Simulation summary

| formula | symmetry | case | functional | remark | result | measured |
|---|---|---|---|---|---|---|
| RbNaMg2As2 | P4mm | - | PBEsol | - | Debye temperature derived from elastic moduli 234.4 K | - |
| TiCoAgCu | P4mm | at 2 GPa | PET-OMat-S (machine-learned potential) | - | mean atomic volume 14 Å3/atom | - |
| Al4P2AsSb | R3m | (0001) plane strained biaxially by +1.5% | r2SCAN | - | strain energy 5.230 meV/atom; half-trace of the in-plane stress tensor (compression negative) 2.376 GPa | - |
| HfZnAl2 | I4/mmm | - | r2SCAN | - | electronic density of states near the Fermi level (within about 0.2 eV) 0.596 states/eV per atom; avg. Fermi velocity vF 5.401 10⁵ m/s; orientationally averaged unscreened plasma frequency 5.674 eV; in-plane Drude plasma frequency 5.692 eV; Drude ħω_p (c-axis component) 5.637 eV; bulk resistivity × MFP, directional mean 9.837 10⁻¹⁶ Ω m² | - |
| SrZnSn | P63/mmc | - | LDA | - | electronic density of states near the Fermi level (within about 0.2 eV) 0.294 states/eV per atom | - |
| Ta2CrCu | Fm-3m | - | LDA | - | calculated band gap 0.0 eV | - |
| CuGaSe2 (copper gallium diselenide) | P42/m | - | r2SCAN | - | bulk modulus K 11 GPa | CuGaSe2 (chalcopyrite, I-42d): bulk modulus = 71 GPa |
| ZrTa | P4/nmm | at the lattice parameters of ZrMo | PBEsol | - | resistivity–mean free path product in the basal plane 4.915 10⁻¹⁶ Ω m²; ρλ along the c-axis 9.021 10⁻¹⁶ Ω m² | - |
| CdZn3Te4 | P-4m2 | (001) plane strained biaxially by +1.6% | r2SCAN | - | strain along the (001) plane normal -1.842 % | - |
| Ti2Cu3Ag | P-6m2 | - | HISS | - | electronic density of states near the Fermi level (within about 0.4 eV) 0.534 states/eV per atom; highest zone-center phonon frequency of the computed cell 249.7 cm-1; energy relative to the composition-weighted average of TiCu2 and TiAg2 in their P6/mmm forms 30.42 meV/atom | - |
| AgHS | Aem2 | -1.5% biaxial strain in the (100) plane | r2SCAN+D3(BJ) | doubtful: it relaxed to a cell whose proportions differ from the given one's by over 8% | strain energy 0.229 meV/atom; half-trace of the in-plane stress tensor (compression negative) -0.119 GPa | - |
| RuPdNi2Ge2 | P4mm | - | HSE03 | - | mean atomic volume 13 Å3/atom | - |
| Mo2IrAl9 | P312 | - | MS-PBEl | - | mean atomic volume 15 Å3/atom | - |
| Ruddlesden-Popper barium orthostannate | - | (001) plane strained biaxially by +0.8% | r2SCAN | - | unit-cell parameter a 4.192 Å; c-axis lattice parameter 13.24 Å; crystallographic density Dx 6.530 g/cm3; mean distance to the closest neighbouring atom 2.233 Å; shortest O nearest-neighbour distance 2.058 Å; longest O–neighbour distance in the first coordination sphere 2.096 Å | Ba2SnO4 (I4/mmm): density = 6.4 g/cm³ (nanostructure, experimental, nanocrystalline powder, hydrostatic in toluene); unstrained Ba2SnO4 (I4/mmm): a = 4.143 Å (neutron powder diffraction) |
| cubic indium nitride | - | (110) plane strained biaxially by -3% | mBJ | - | calculated band gap 0.6 eV | unstrained InN (zincblende, F-43m): band gap = 0.61 eV (direct) |
| La2HfZrO7 | Cm | - | r2SCANh | - | calculated band gap 5.4 eV | - |